Simulation summary

* LiAlSi2O6 (C2/c): BLYP lattice constant a 9.719 Å, lattice constant b 8.540 Å, lattice constant c 5.305 Å, cell angle β 111.09 degrees [measured: a = 9.466, b = 8.394, c = 5.22 Å (295 K, synchrotron powder XRD, on the paper's own axes)]
* rocksalt zirconium monocarbide: PBEsol formation energy -0.92 eV per atom [measured: formation enthalpy = -45 kcal/mol (298 K)]
* Cs2Ag2TiS4 (P42/mcm, tetragonal): r2SCAN calculated least direct gap 2.11 eV
* Sm-211 (BaSm2CuO5): r2SCAN+U, with HSE06's ε∞ static dielectric constant 19.1 [measured: static permittivity = 16.5 (at 9.9 GHz)]
* LiOH (lithium hydroxide) (P4/nmm, tetragonal): r2SCAN volume 8.8 Å³ per atom [measured: volume = 9.08 Å³/atom (diffraction)]
* cubic rubidium tetrahydroborate (F-43m, cubic): r2SCAN0 volume 13.8 Å³ per atom
* CsCl-type nickel titanium: revTPSS volume 13.2 Å³ per atom [measured: TiNi (P21/m): volume = 13.69 Å³/atom (diffraction)]
* BaV2O6·H2O (P212121, orthorhombic): vdW-DF2 lattice constant a 7.528 Å, lattice constant b 9.172 Å, lattice constant c 10.144 Å
* hexagonal lithium iodate: PBE0 electronic permittivity 3.16 [measured: electronic permittivity = 3.06 (along c, measured optical dielectric tensor)]
* Cs2MgGe3Se8 (P212121, orthorhombic): RPBE (remark: it relaxed far from the starting structure) volume 39.7 Å³ per atom [measured: volume = 30.95 Å³/atom (293 K, diffraction)]
* CaPtO3 (Cmcm, orthorhombic): r2SCAN+rVV10 formation energy -1.85 eV per atom
* Ag2MoI4O14 (C2/c, monoclinic): HSE06 formation energy -0.52 eV per atom